Calculated properties

MgSnO2 (space group I4mm, tetragonal) by DFT-LDA → lowest q = 0 optical phonon frequency ν_opt (minus sign if imaginary) 222.8 cm^-1
Ti4RuCu3 (space group P4mm) by r²SCAN-L → density of states N(E) averaged over approximately E_F ± 0.2 eV 0.867 states/eV per atom
HfCuSi2 (space group P4/nmm) by r2SCAN meta-GGA → ΔE_f -0.47 eV atom⁻¹
Be5Se2Te3 (space group I-4m2), at 12 GPa by r2SCAN meta-GGA → average volume per atom 17.8 Å³/atom
SrTiSb (space group I4/mmm, tetragonal), (110)-plane biaxial strain: +1%, cell clamped out of plane by r2SCAN meta-GGA → density of states N(E) averaged over approximately E_F ± 0.2 eV 0.957 states/eV per atom, elastic strain energy 1.893 meV/atom, mean biaxial stress (tension positive) 1.068 GPa
Sc2Te (space group I4/mmm, tetragonal) by optB86b-vdW → density of states N(E) averaged over approximately E_F ± 0.2 eV 0.959 states/eV per atom
ScSi (scandium monosilicide) (space group Pnma, orthorhombic) by r2SCAN meta-GGA → D_calc 3.348 g/cc, average nearest-neighbor distance 2.592 Å, a-axis lattice constant 7.400 Å, unit-cell edge length b 3.666 Å, unit-cell edge length c 5.342 Å, Sc-site bond length averaged over the 7 nearest neighbours 2.831 Å [measured: ScSi (CrB type, Cmcm): density 3.36 g/cm³]
MgZn3Si4As8 (space group P1, triclinic) by HSE06 hybrid DFT (remark: without LO-TO splitting) → top zone-centre optical mode 420 cm^-1
Zn2CdHgS3Se (space group Amm2), +0.75% biaxial strain in the (100) plane by Stillinger-Weber (force field) → average volume per atom 23.3 Å³/atom
HgGaAlTe3Se (space group P1) by DFT (PBEsol) → ΔE_f -0.37 eV atom⁻¹
KRbNa2ZrS3Se (space group Cm) by DFT (PBEsol) → G_VRH 4.35 GPa, isotropic Young's modulus in the Voigt–Reuss–Hill (VRH) scheme 11.77 GPa, highest Γ-point phonon frequency of the simulation cell 380.6 cm^-1, Poisson's ratio from the Hill-averaged bulk and shear moduli 0.353, speed of sound (longitudinal, polycrystalline) 2.902 km s⁻¹, S-wave velocity of the polycrystalline material 1.383 km s⁻¹
SrLa2SnO6 (space group R3) by PBEsol+D3 → ΔE_f -2.93 eV atom⁻¹
ScTiN (space group P-6m2, hexagonal) by DFT-LDA → average volume per atom 13.2 Å³/atom
InAsS3 (space group Cmc21, orthorhombic) by HSE06+D3(BJ) → effective mass of electrons 0.39 m0
NaO (space group P63/mmc), at 1.5 GPa by DFT (PBEsol) (remark: without LO-TO splitting) → top zone-centre optical mode 789 cm^-1 [measured: NaO (P-62m) at ambient pressure: highest zone-centre phonon 793 cm⁻¹ (powder, Raman spectroscopy)]
LaRh2Si2N (space group I4/mmm, tetragonal), (100) plane strained biaxially by +4.5% by r²SCAN+SOC → average volume per atom 16.5 Å³/atom